DFT results

crystal	space group	system	method	remark	result	experimental value
cubic ScCo3C	Pm-3m, cubic	-	MACE-MPA-0 (machine-learned potential)	-	energy of formation -0.28 eV/atom	-
orthorhombic CuHgMnO4	Cmcm, orthorhombic	-	PBE+U	-	energy of formation -0.96 eV/atom	-
scacchite (MnCl2)	R-3m	-	r2SCAN+rVV10	not the ground state	bulk modulus 25 GPa	bulk modulus = 17.8 GPa
tetragonal In3P2Sb	I-4m2, tetragonal	-	GGA-PBEsol	without LO-TO splitting	top optical phonon 299 cm-1	In3P2Sb (alloy, F-43m): highest zone-centre phonon = 295 cm⁻¹ (film, room-temperature Raman scattering)
monoclinic ordered Ta0.5Nb0.5P	Pc, monoclinic	(001) in-plane biaxial strain of -0.75%	GGA-PBEsol	-	energy relative to the unstrained cell 2.466 meV/atom; mean in-plane stress, positive in tension -3.213 GPa	-
trigonal TiSn2SiO8	P3m1, trigonal	under 4 GPa pressure	GGA-PBEsol	-	lattice constant a 5.794 Å; lattice constant c 9.665 Å; density 2.609 g/cm³; mean distance to the nearest neighbour 1.717 Å; shortest distance from Ti to its first shell of neighbours 1.755 Å; longest distance from Ti to its first shell of neighbours 1.782 Å	-
hexagonal VMoS2Se2	P-6m2, hexagonal	-	r2SCAN+rVV10	-	largest spin moment on one atom 1.077 μB	-
3C-SiC	F-43m	-3% biaxial strain in the (001) plane	EDIP (force field)	-	volume 10.0 Å³/atom	unstrained SiC (F-43m): volume = 10.35 Å³/atom (diffraction)
hexagonal Ta3FeS6	P6322, hexagonal	spin polarisation off	r²SCAN	-	density of states within about 0.4 eV of the Fermi level 0.316 states/eV per atom	-
fluorite-type PtIn2	-	(001) in-plane biaxial strain of +2%	GGA-PBEsol	-	lowest optical phonon at the zone centre (negative if imaginary) 127.3 cm⁻¹	-
tetragonal Ba3ZrSn2O9	P4/mmm, tetragonal	-	rigid-ion Morse (force field)	-	elastic constant C44 91.97 GPa; Poisson's ratio (Hill average) 0.251; longitudinal speed of sound in a polycrystal 6.534 km/s; transverse speed of sound in a polycrystal 3.767 km/s; elastic Debye temperature 512.9 K	-
orthorhombic CsPbIClBr	Pmmm, orthorhombic	+4.5% shear, axes [010] and [100]	HSE06@PBE	-	calculated band gap 1.91 eV	-
wurtzite Si0.5Ge0.5	-	-	WC	doubtful: it includes the strain energy of another functional's geometry	energy relative to the Cm structure 2.77 meV/atom	-
tetragonal PbSiC2	P-4m2, tetragonal	-	GGA-PBEsol	-	lowest optical phonon at the zone centre (negative if imaginary) 190.1 cm⁻¹	-
trigonal Al3P2As	P3m1, trigonal	-	GGA-PBE	-	calculated smallest direct gap 1.776 eV	-
tetragonal zinc silicon diphosphide	I-42d, tetragonal	at the lattice parameters of ZnGeP2	HSEsol	-	calculated smallest direct gap 2.184 eV	unstrained ZnSiP2 (I-42d): smallest direct gap = 2.96 eV (300 K, electroreflectance)
SnCdSe2	-	ultrathin sheet, at the lattice parameters of SnHgSe2	GGA-PBEsol	doubtful	electron affinity 3.94 eV	-
trigonal Ti2MoCN2	P3m1, trigonal	-	PET-MAD-S 1.6 (machine-learned potential)	-	shear modulus (Hill average) 126.6 GPa; Young's modulus (Hill average) 328.2 GPa; elastic constant C11 429.8 GPa; elastic constant C12 177.8 GPa; elastic constant C13 197.7 GPa; elastic constant C33 412.4 GPa	-
LiF2	-	ultrathin sheet, at the lattice parameters of AgF2	GGA-PBE	doubtful	mean distance to the nearest neighbour 1.813 Å; mean distance from the Li site to its 4 nearest neighbours 1.813 Å	-
AsSbSTe2	-	ultrathin sheet, biaxial in-plane strain ε = +2%	PBE0@PBE	-	electron affinity 4.14 eV	-
Y3NiO6	Cmc21	-	PBE+U	-	largest spin moment on one atom 2.040 μB	-
rhombohedral ordered LiTa0.5Nb0.5O3	R-3, rhombohedral	uniaxial strain ε = -1.2% along [0001]	SevenNet-0 (machine-learned potential)	-	energy relative to the unstrained cell 0.871 meV/atom; uniaxial stress, positive in tension -2.103 GPa	-
trigonal ordered W0.5Mo0.5Se2	P-3m1, trigonal	-	PBE+D3(BJ)	-	lattice constant a 3.277 Å; lattice constant c 25.50 Å; density 8.341 g/cm³; mean distance to the nearest neighbour 2.530 Å	-
monoclinic HfPtSe4	P2/m, monoclinic	-	PBE+D3(BJ)	-	density 8.499 g/cm³; mean distance to the nearest neighbour 2.575 Å; lattice constant a 5.896 Å; lattice constant b 3.741 Å; lattice constant c 6.112 Å; β of the conventional cell 92.17 °	-